Computed values

β-K2CO3 (C2/c)
functional: PBEsol+D3(BJ)
remark: doubtful
orientationally averaged effective hole mass (harmonic average): 3.106 mₑ

rock salt titanium(IV) carbide (Fm-3m, no. 225)
functional: AM05
single-crystal elastic constant C44: 172.4 GPa
VRH Poisson's ratio: 0.215
polycrystalline longitudinal sound velocity: 10.21 km/s
polycrystalline transverse sound velocity: 6.150 km/s
Debye temperature from elastic constants: 943.5 K
lab value: C44 = 175 GPa (cubic, single crystal, 298 K), Poisson's ratio = 0.19 (bulk value), longitudinal speed of sound = 10.09 km/s (ceramic, 96% dense, pulse-echo ultrasonic), transverse speed of sound = 6.1 km/s (ceramic, 96% dense, pulse-echo ultrasonic), Debye temperature = 940 K (from elastic constants, per gram-atom of alloy)

Rb2MnTe2 (Ibam, no. 72), +4.5% shear strain between [001] and [100]
functional: PBEsol
remark: doubtful
effective mass of electrons: 5.05 mₑ

InBC (P6_3/mmc, no. 194)
functional: PET-OMAD-S (machine-learned potential)
formation energy: 0.42 eV atom⁻¹

hafnium zirconate (P-4m2, no. 115)
functional: PBEsol
min. optical phonon freq. at Γ (imag. as negative): 98.33 cm^-1

Bi2FeAlO6 (C2/m, no. 12), at 2 GPa
functional: PET-OMat-S (machine-learned potential)
mean atomic volume: 11.8 A^3/atom

MnNiSb2S6 (C2, no. 5)
functional: rev-vdW-DF2
mean atomic volume: 20.4 A^3/atom

Ge7Si (P3m1), -2.25% uniaxial strain along [11-20]
functional: LDA
remark: doubtful: differences from other cells or methods may come from unequal k-meshes, smearings or other settings
min. optical phonon freq. at Γ (imag. as negative): 51.42 cm^-1

FeTeSe (Pmn21)
functional: MACE-MPA-0 (machine-learned potential)
formation energy: -0.24 eV atom⁻¹

CaSrZr2O6 (P4/mmm, no. 123)
functional: LDA
remark: doubtful
orientationally averaged effective hole mass (harmonic average): 1.201 mₑ

SiGe (Pmma)
functional: GFN1-xTB (tight binding)
remark: without LO-TO splitting
highest Γ-point phonon frequency: 433 cm^-1
lab value: Si0.5Ge0.5 (diamond-type random alloy, Fd-3m): highest zone-centre phonon = 490 cm⁻¹ (film, 300 K, Raman scattering)

titanium(III) phosphide (Fm-3m, no. 225), started as C2/m
functional: MACE-MPA-0 (machine-learned potential)
mean atomic volume: 15.0 A^3/atom